Simulation summary

rhombohedral AuClO2Sr2 in R-3m by r²SCAN -> a 4.052 Å, cell parameter along the c axis 28.21 Å, calculated density 5.461 g/cm3, mean NN distance 2.334 Å
hexagonal BaHIO in P6_3mc, under 1.5 GPa pressure by r²SCAN -> a 4.460 Å, cell parameter along the c axis 11.76 Å, calculated density 4.613 g/cm3, mean NN distance 1.943 Å, ⟨d⟩ from the Ba site to its 3 NNs 2.653 Å
YAlO3 in Imma, -1% uniaxial strain along [100] by r²SCAN -> a 5.151 Å, length of lattice vector b 7.437 Å, cell parameter along the c axis 5.251 Å, calculated density 5.412 g/cm3, mean NN distance 1.953 Å, shortest Y–neighbor distance in the first coordination shell 2.230 Å; vs expt.: unstrained YAlO3 (perovskite, Pnma): density = 5.37 g/cm³ (single crystal)
L12 Pd3Ti, under biaxial strain of +1.5% in the (111) plane by r²SCAN -> a 3.919 Å, calculated density 10.13 g/cm3, mean NN distance 2.749 Å, shortest Pd–neighbor distance in the first coordination shell 2.749 Å, distance from Pd to its farthest first-shell neighbor 2.794 Å, lattice strain perpendicular to the (111) planes -0.987 %; vs expt.: unstrained Pd3Ti (Pm-3m): a = 3.82 Å (diffraction)
trigonal Ca3S2Se in P-3m1 by r²SCAN -> a 4.088 Å, cell parameter along the c axis 10.02 Å, calculated density 3.014 g/cm3, mean NN distance 2.880 Å, shortest Se–neighbor distance in the first coordination shell 2.938 Å, distance from Se to its farthest first-shell neighbor 2.938 Å
GeMgO3 ilmenite by r²SCAN -> a 4.945 Å, cell parameter along the c axis 13.73 Å, calculated density 4.967 g/cm3, mean NN distance 1.897 Å, average nearest-neighbor distance around Ge (CN = 6) 1.909 Å; vs expt.: a = 4.94, c = 13.76 Å (hexagonal, single crystal), density = 4.97 g/cm³ (ilmenite)
GaAl3As2PSb in Pm, +1% biaxial strain in the (001) plane by HSE -> a 7.118 Å, length of lattice vector b 4.106 Å, cell parameter along the c axis 7.032 Å, calculated density 3.890 g/cm3, mean NN distance 2.458 Å, shortest As–neighbor distance in the first coordination shell 2.460 Å
PdPtNi2GeSi in P4mm by r²SCAN -> a 3.577 Å, cell parameter along the c axis 6.120 Å, calculated density 11.02 g/cm3, mean NN distance 2.345 Å, average nearest-neighbor distance around Pd (CN = 13) 2.833 Å
monoclinic AgNaSe4Y2 in P2/m, under 3 GPa pressure by r²SCAN -> a 6.968 Å, length of lattice vector b 4.079 Å, cell parameter along the c axis 7.051 Å, calculated density 5.507 g/cm3, mean NN distance 2.849 Å, shortest Ag–neighbor distance in the first coordination shell 2.879 Å
CrNi5 in P4/mmm by r²SCAN -> a 2.452 Å, cell parameter along the c axis 10.61 Å, calculated density 9.000 g/cm3, mean NN distance 2.450 Å, average nearest-neighbor distance around Cr (CN = 12) 2.479 Å
rhombohedral BiSiTe3 in R-3 by r²SCAN+D3(BJ) -> a 7.297 Å, cell parameter along the c axis 21.84 Å, calculated density 6.132 g/cm3, mean NN distance 2.606 Å; vs expt.: a = 7.27, c = 21.343 Å (powder X-ray diffraction)
tetragonal AlCuSc2 in P4/mmm by r²SCAN -> a 3.237 Å, cell parameter along the c axis 6.951 Å, calculated density 4.113 g/cm3, mean NN distance 2.837 Å
BaVN3 in Cmcm by r²SCAN -> a 4.229 Å, length of lattice vector b 12.79 Å, cell parameter along the c axis 5.774 Å, calculated density 4.900 g/cm3, mean NN distance 1.827 Å, average nearest-neighbor distance around V (CN = 4) 1.814 Å
orthorhombic CGe5Sn2 in Cmm2, under biaxial strain of +1.6% in the (100) plane by r²SCAN -> a 7.831 Å, length of lattice vector b 8.127 Å, cell parameter along the c axis 5.758 Å, calculated density 5.551 g/cm3, mean NN distance 2.313 Å, shortest Ge–neighbor distance in the first coordination shell 2.136 Å
CdI2-type HfS2, under biaxial strain of +0.5% in the (0001) plane by r²SCAN+D3(BJ) -> a 3.638 Å, cell parameter along the c axis 5.851 Å, calculated density 6.007 g/cm3, mean NN distance 2.538 Å, shortest S–neighbor distance in the first coordination shell 2.538 Å, distance from S to its farthest first-shell neighbor 2.538 Å; vs expt.: unstrained HfS2 (P-3m1): density = 6.03 g/cm³; unstrained HfS2 (octahedral coordination, P-3m1): a = 3.635, c = 5.837 Å
cubic F6GaY in Fm-3m by HSE -> a 8.121 Å, calculated density 3.381 g/cm3, mean NN distance 1.926 Å
TiAl3-type InPd3 in I4/mmm, under biaxial strain of -1% in the (110) plane by r²SCAN -> a 4.129 Å, cell parameter along the c axis 7.446 Å, calculated density 11.36 g/cm3, mean NN distance 2.780 Å, shortest Pd–neighbor distance in the first coordination shell 2.780 Å, distance from Pd to its farthest first-shell neighbor 2.952 Å; vs expt.: unstrained InPd3 (I4/mmm): a = 4.1, c = 7.476 Å
orthorhombic Br3CsPb by r²SCAN -> a 9.849 Å, length of lattice vector b 4.612 Å, cell parameter along the c axis 16.94 Å, calculated density 5.005 g/cm3, mean NN distance 3.116 Å, shortest Cs–neighbor distance in the first coordination shell 3.701 Å; vs expt.: a = 8.261 Å (powder XRD, on the paper's own axes), density = 4.87 g/cm³ (orthorhombic, 300 K)
rhombohedral AsF6Fe in R-3 by r²SCAN (remark: not the ground state; doubtful: two programs disagree under PBEsol) -> a 5.175 Å
BaGaAlTe4 in P4/nbm by r²SCAN -> a 8.615 Å, cell parameter along the c axis 6.763 Å, calculated density 4.926 g/cm3, mean NN distance 2.779 Å
tetragonal Al2As3In2Sb in P-4m2, under uniaxial strain of +1.5% in the [001] direction by HSE -> a 4.222 Å, cell parameter along the c axis 12.18 Å, calculated density 4.822 g/cm3, mean NN distance 2.572 Å, shortest As–neighbor distance in the first coordination shell 2.503 Å, distance from As to its farthest first-shell neighbor 2.643 Å
tetragonal PtRu in P4/mmm by r²SCAN -> a 2.715 Å, cell parameter along the c axis 3.893 Å, calculated density 17.13 g/cm3, mean NN distance 2.715 Å
orthorhombic AlGa2NP2 in Imm2, under biaxial strain of -1% in the (001) plane by r²SCAN -> a 3.577 Å, length of lattice vector b 3.635 Å, cell parameter along the c axis 15.24 Å, calculated density 4.062 g/cm3, mean NN distance 2.155 Å, shortest N–neighbor distance in the first coordination shell 1.987 Å
CsRb3S2 in P-4m2 by HSE -> a 5.578 Å, cell parameter along the c axis 7.890 Å, calculated density 3.067 g/cm3, mean NN distance 3.406 Å